* PtSn (10-10)/Co2MnSi (110) interface: r2SCAN+rVV10 work of separation 2.59 J/m², shortest distance across 2.41 Å, contact potential -0.203 eV
* BN/PdSe2 heterobilayer: r2SCAN+rVV10 binding energy 14.8 meV/Å², spacing 3.36 Å, interface dipole -0.199 eV
* Fm-3m LuS(100) on Im-3m Cs(100): r2SCAN+rVV10 work of separation 0.275 J/m², shortest distance across 3.68 Å, contact potential 0.308 eV
* MgF2 (100)/LiNbO3 (11-20) interface: r2SCAN+rVV10 work of separation 1.77 J/m², shortest distance across 1.82 Å, interface dipole 0.623 eV
* rhombohedral Ga3Rh2Fe3 (space group R3m): r2SCAN calculated band gap 0.00 eV
* Fm-3m Al(111) on Fddd InOF(100): r2SCAN+rVV10 shortest distance across 1.75 Å, interface dipole -1.61 eV
* Sb (0001)/TaON (100) interface: r2SCAN+rVV10 shortest distance across 2.82 Å, interface dipole -0.878 eV
* BaMoO3 (110)/LaInO3 (100) Schottky contact: r2SCAN+rVV10 with HSE06 band edges (remark: this method failed a lab check: a barrier's change between two metals on one substrate) electron barrier 0.726 eV, hole barrier 3.62 eV
* Ti4O5 (100)/Ru (10-10) interface: r2SCAN+rVV10 work of separation 3.88 J/m², shortest distance across 2.08 Å, contact potential -2.33 eV
* TbTe (100)/rhombohedral BaTiO3 (11-20) Schottky contact: r2SCAN+rVV10 with HSE06 band edges (remark: this method failed a lab check: a barrier's change between two metals on one substrate; 4f levels left out) electron barrier 0.208 eV, hole barrier 3.46 eV
* Pm-3m ScPt3(100) on R-3m KLaS2(10-14): r2SCAN+rVV10 with HSE06 band edges (remark: this method failed a lab check: a barrier's change between two metals on one substrate) electron barrier 1.27 eV, hole barrier 2.18 eV
* Ti2AlC (0001)/cubic PbTiO3 (110) interface: r2SCAN+rVV10 shortest distance across 1.96 Å, interface dipole 1.16 eV
* Im-3m Nb(111) on Fm-3m SrF2(110), fit 4: r2SCAN+rVV10 shortest distance across 2.21 Å, interface dipole 2.36 eV
* Fm-3m MgS(100) on P-1 HfZrO4(001) [baddeleyite (001)]: r2SCAN+rVV10 work of separation 1.76 J/m², shortest distance across 1.96 Å, interface dipole -0.558 eV
* Ta (110)/AlSb (110) Schottky contact: r2SCAN+rVV10 with HSE06 band edges (remark: this method failed a lab check: a barrier's change between two metals on one substrate) electron barrier 0.797 eV, hole barrier 0.758 eV
* Cr2AlC (10-10)/AgCd2GaS4 (010) interface: r2SCAN+rVV10 (remark: this method failed a lab check: work of separation) work of separation 0.875 J/m²
* rhombohedral LaAlO3 (01-12)/CaI2 (0001) interface: r2SCAN+rVV10 shortest distance across 3.18 Å
* Fm-3m TbTe(100) on Fm-3m MgO(100): r2SCAN+rVV10 shortest distance across 2.36 Å, interface dipole 1.15 eV
* RbDyS2 (10-14)/KNO3 (11-20) junction: r2SCAN+rVV10 with HSE06 band edges (remark: 4f levels left out) valence offset (film less substrate) 2.84 eV, conduction offset (film less substrate) 0.928 eV
* Mo0.75W0.25Se2/GeSe heterobilayer: r2SCAN+rVV10 with HSE06 band edges (remark: this method failed a lab check: barrier for holes) hole barrier from the lower sheet into the upper 0.515 eV
* Cs2PtCl6 (110)/Ge (110) interface, lattice match 2: r2SCAN+rVV10 work of separation 0.534 J/m², shortest distance across 2.23 Å, interface dipole 1.47 eV
* orthorhombic Cu2SiS3 (space group Cmc21): HSE06 calculated band gap 2.39 eV [lab value: Cu2SiS3 (Cc): band gap = 2.56 eV (powder)]
* P-6m2 TaN(10-10) on I4/mmm Ca4Bi2O(001): r2SCAN+rVV10 (remark: this method failed a lab check: work of separation) work of separation 0.897 J/m²
* Ti (0001)/CaF2 (111) interface: r2SCAN+rVV10 shortest distance across 2.11 Å, interface dipole 2.42 eV
* PdSe2 on WSeTe: r2SCAN+rVV10 with HSE06 band edges electron barrier from the lower sheet into the upper -0.418 eV
* PbTi on amorphous Al2O3: r2SCAN with HSE06 band edges (remark: a learned potential made the glass; doubtful) hole barrier 4.27 eV
* AgGaSe2 (101)/Ba2HfS4 (110) interface: r2SCAN+rVV10 work of separation 0.629 J/m², shortest distance across 2.28 Å, interface dipole 0.627 eV
* VSi2 on Ge(111): r2SCAN interface energy 1.82 J/m²
* Nb5N6 (0001)/MgB2 (0001) interface: r2SCAN+rVV10 work of separation 3.47 J/m², shortest distance across 2.53 Å, contact potential -2.52 eV
* tetragonal CaC2 (space group I4/mmm): G0W0@r2SCAN calculated band gap by G0W0 3.53 eV
* Fm-3m Xe(110) on F-43m NbRuSb(110), fit 3: r2SCAN+rVV10 with HSE06 band edges valence offset (film less substrate) -4.07 eV, conduction offset (film less substrate) 1.90 eV
* Cd (0001)–monolayer PdSe2 interface: r2SCAN+rVV10 with HSE06 band edges (remark: this method failed a lab check: a barrier's change between two contacts, against spectra) electron barrier 0.593 eV, hole barrier 1.65 eV